DFT results

tetragonal ordered Mg0.4Hg0.2Zn0.4Se (I-4m2, no. 119); HSEsol; calculated lowest direct band-gap energy E_dir 1.764 eV
orthorhombic In2GaP2Sb (Imm2, no. 44), (010) surface, 12.5-Å-thick slab; HSE06; calculated lowest direct band-gap energy E_dir 1.360 eV
Ca4BiTe2Br (I4/mmm), (100) surface, 6.3 Å film; r²SCAN; calculated lowest direct band-gap energy E_dir 1.881 eV
monoclinic CaBi2O4 (C2/m, no. 12), (001) surface, 18.3-Å-thick slab; HSE06; calculated lowest direct band-gap energy E_dir 3.250 eV
orthorhombic Rb2CuVS4 (Fddd, no. 70); HSE06; calculated lowest direct band-gap energy E_dir 2.614 eV
rhombohedral K4ZnSb2 (R-3m, no. 166), (11-20) surface, 14.8-Å-thick slab; HSE06; calculated lowest direct band-gap energy E_dir 1.009 eV
rhombohedral NaZr2AsTe2 (R-3m, no. 166), (11-20) surface, 4.0-Å-thick slab; HISS+SOC; calculated lowest direct band-gap energy E_dir 0.346 eV
ordered Hg0.5Zn0.5Se, thin film exposing the (100) face, thickness ≈ 11 Å, indexed as {10-10} in the underlying hexagonal cell, S substituted for the outermost Se; PBEsol+D3(BJ); calculated lowest direct band-gap energy E_dir 1.173 eV
Na3Bi (P-3c1), (0001) surface, 14.4 Å film; HSE06; calculated lowest direct band-gap energy E_dir 0.412 eV [expt.: Na3Bi (bilayer (two triple layers), (001) oriented, P63/mmc): band gap = 0.41 eV (few layers, film, 2 layers, 5 K, scanning tunnelling spectroscopy)]
tetragonal NaAg2AsO4 (I-42m, no. 121), (100) surface, 12.3-Å-thick slab; LDA; calculated lowest direct band-gap energy E_dir 0.634 eV
tetragonal ordered Mg0.2Cd0.8Se (I-4, no. 82), (100) surface, 14.4-Å-thick slab; BEEF-vdW; calculated lowest direct band-gap energy E_dir 0.742 eV
PbHfO3 (P21/m), (010) surface, 8.6 Å film; HSE06; calculated lowest direct band-gap energy E_dir 4.005 eV [expt.: bulk PbHfO3 (perovskite, Pbam): band gap = 3.4 eV (optical measurement)]